DFT results

When chalcopyrite AgGaS₂ in #122 (uniaxial ε_[001] = +1.5%, ε_⊥ = 0) is calculated with PET-MAD-S 1.6 (machine-learned potential) (remark: without LO-TO splitting), the ω_max(Γ) is 337 1/cm. In experiments on unstrained AgGaS2 (I-42d), the highest zone-centre phonon is 368.3 cm⁻¹ (E(TO) mode).